First-principles data

| compound | symmetry | experiment | theory | remark | E_form [eV atom⁻¹] |
|---|---|---|---|---|---|
| Ta2VScO8 | P2, no. 3 | - | r²SCAN | - | -3.2 |
| Pt3CoSc4 | Pmm2, no. 25 | - | MACE-MPA-0 (machine-learned potential) | doubtful: it relaxed to a cell whose proportions differ from the given one's by over 8% | -0.9 |
| NbTa3 | Cmcm, no. 63 | - | MS-B86bl | doubtful: it includes the strain energy of another functional's geometry | 0.0 |
| IrVGe | P-42m, no. 111 | - | r²SCAN | - | -0.4 |
| ZrTiO4 | C2/m, no. 12 | ZrTiO4 (alloy, Pbcn): formation enthalpy -2024 kJ/mol (298 K, oxide-melt solution calorimetry) | r²SCAN | - | -3.5 |
| In2Sc3N5 | Immm, no. 71 | - | PET-MAD-S 1.6 (machine-learned potential) | - | -1.3 |
| Sn3MoS4Se4 | P3m1, no. 156 | - | rev-vdW-DF2 | - | -0.4 |
| VSCl | C2/m, no. 12 | - | LDA | doubtful: it includes the strain energy of another functional's geometry | -1.3 |
| CuTaF6 | P42/mcm | - | r²SCAN | - | -2.9 |
| HfAlAgSe4 | I-4, no. 82 | - | HSE06 | - | -0.9 |
| Be2HgMgTe4 | R3m, no. 160 | - | GGA-PBEsol | - | -0.3 |
| Pd5Sr | F-43m, no. 216 | - | HSE06 | - | -0.4 |
| Nb3MnSi2Sn2 | P-6m2, no. 187 | - | PET-OMat-S (machine-learned potential) | - | -0.2 |
| Bi2CuAuO2Se2 | P-4m2, no. 115 | - | WC | doubtful: it includes the strain energy of another functional's geometry | -0.6 |
| InAl2Ga2Sb5 | P1 | - | PET-OMat-S (machine-learned potential) | - | -0.1 |
| CoCuK2H6 | P-3m1, no. 164 | - | GGA-PBEsol | - | -0.2 |